When D022 Ni3V (uniaxial [001] strain of +1.6%) is calculated with DFT-LDA (remark: without LO-TO splitting), the highest optical phonon frequency at Γ is 291 cm^-1.
When RuTi5 in Cmmm is calculated with PET-OMat-S (machine-learned potential) (remark: without LO-TO splitting), the highest optical phonon frequency at Γ is 258 cm^-1.
When BiSnIn2Cu in P3m1 (with the lattice vectors of AuIn2SnBi) is calculated with DFT (PBEsol) (remark: without LO-TO splitting), the highest optical phonon frequency at Γ is 136 cm^-1.
We ran r2SCAN meta-GGA on Mg3ZnSe2Te2 in R3m (on the lattice of Cd3ZnSe2Te2) (remark: without LO-TO splitting) and found that its highest optical phonon frequency at Γ is 296 cm^-1.
When wurtzite MgTe in P63mc (shear strain of +4.5% between the [11-20] and [1-100] directions) is calculated with DFT (PBEsol) (remark: without LO-TO splitting), the highest optical phonon frequency at Γ is 261 cm^-1.
When PbZnSr2S4 in P2/m is calculated with r2SCAN meta-GGA (remark: without LO-TO splitting), the highest optical phonon frequency at Γ is 291 cm^-1.
When Cu2Ca2PAs in P-6m2 is calculated with HSE06 hybrid DFT (remark: without LO-TO splitting), the highest optical phonon frequency at Γ is 261 cm^-1.
We ran r2SCAN meta-GGA on CdHg2Zn2S5 in R3m (remark: without LO-TO splitting) and found that its highest optical phonon frequency at Γ is 332 cm^-1.
When Fe2PtPd in P4/mmm is calculated with DFT (PBEsol) (remark: without LO-TO splitting), the highest optical phonon frequency at Γ is 248 cm^-1.
We ran PET-OMat-S (machine-learned potential) on Tl3PS3 in R3m (remark: without LO-TO splitting) and found that its highest optical phonon frequency at Γ is 413 cm^-1.
When GaCuY2 in Fm-3m is calculated with PET-OMat-S (machine-learned potential) (remark: without LO-TO splitting), the highest optical phonon frequency at Γ is 154 cm^-1.
We ran r2SCAN meta-GGA on CdTlSbTe in R3m (remark: without LO-TO splitting) and found that its highest optical phonon frequency at Γ is 148 cm^-1.
When Sc2HfAlN in P4/mmm is calculated with DFT (PBEsol) (remark: without LO-TO splitting), the highest optical phonon frequency at Γ is 572 cm^-1.
We ran DFT (PBEsol) on Ge9Si5 in R3m (remark: without LO-TO splitting) and found that its highest optical phonon frequency at Γ is 467 cm^-1.
When Al3Ga4As7 in R3m is calculated with r2SCAN meta-GGA (remark: without LO-TO splitting), the highest optical phonon frequency at Γ is 386 cm^-1.
When LiNi2Sb in Fm-3m is calculated with HSE06 hybrid DFT (remark: without LO-TO splitting), the highest optical phonon frequency at Γ is 401 cm^-1.
When VHf3CN3 in I4mm is calculated with PET-OMat-S (machine-learned potential) (remark: not the ground state; without LO-TO splitting), the highest optical phonon frequency at Γ is 630 cm^-1.
When CuTlTe in P4/nmm is calculated with rVV10 (remark: without LO-TO splitting), the highest optical phonon frequency at Γ is 120 cm^-1.
We ran DFT (PBEsol) on Ag2ZnSiS2Te2 in C2 (remark: without LO-TO splitting) and found that its highest optical phonon frequency at Γ is 476 cm^-1.
When AlAu in P-6m2 is calculated with r2SCAN meta-GGA (remark: without LO-TO splitting), the highest optical phonon frequency at Γ is 236 cm^-1.
When SiC (3-layer polytype, F-43m) is measured, the highest zone-centre phonon is 795 cm⁻¹ (Raman). We ran GFN1-xTB (tight binding) on SiC in Amm2 (remark: without LO-TO splitting) and found that its highest optical phonon frequency at Γ is 732 cm^-1.
We ran r2SCAN meta-GGA on LaNi2In2B in P4/mmm (remark: without LO-TO splitting) and found that its highest optical phonon frequency at Γ is 367 cm^-1.
In the lab, unstrained CdP2 (P43212) shows a highest zone-centre phonon of 465.7 cm⁻¹ (single crystal, infrared reflectance). We ran DFT (PBEsol) on CdP2 in Pna21 (-0.5% uniaxial strain along [010]) (remark: without LO-TO splitting) and found that its highest optical phonon frequency at Γ is 460 cm^-1.
We ran DFT (PBEsol) on SnRhMnTi in F-43m (remark: without LO-TO splitting) and found that its highest optical phonon frequency at Γ is 243 cm^-1.
When Sr2TeI2 in P-3m1 (+2% biaxial strain parallel to (0001), zero out-of-plane strain) is calculated with r2SCAN+D3(BJ) (remark: without LO-TO splitting), the highest optical phonon frequency at Γ is 146 cm^-1.
As measured, HgTe (zinc blende, F-43m) has a highest zone-centre phonon of 116 cm⁻¹ (film, 1.5 K, resonant Raman scattering). When coloradoite (HgTe) ((001) biaxial strain, ε = -1.2%) is calculated with DFT (PBEsol) (remark: without LO-TO splitting), the highest optical phonon frequency at Γ is 113 cm^-1.
When PdCo4Mn in P2/m is calculated with r2SCAN meta-GGA (remark: without LO-TO splitting), the highest optical phonon frequency at Γ is 307 cm^-1.
When TaHfGe4 in C2/m is calculated with PET-OMat-S (machine-learned potential) (remark: without LO-TO splitting), the highest optical phonon frequency at Γ is 184 cm^-1.
Experimentally, unstrained MoP (P-6m2) has a highest zone-centre phonon of 409 cm⁻¹ (single crystal, Raman at room temperature). When MoP in Cmcm (with the lattice vectors of CrP) is calculated with r2SCAN meta-GGA (remark: without LO-TO splitting), the highest optical phonon frequency at Γ is 605 cm^-1.
We ran r2SCAN meta-GGA on RhAsS in P213 (remark: without LO-TO splitting) and found that its highest optical phonon frequency at Γ is 384 cm^-1.
When Ga6InSb7 in I-4m2 is calculated with r2SCAN meta-GGA (remark: without LO-TO splitting), the highest optical phonon frequency at Γ is 226 cm^-1.
When CaRaSe2 in R-3m is calculated with r2SCAN meta-GGA (remark: without LO-TO splitting), the highest optical phonon frequency at Γ is 199 cm^-1.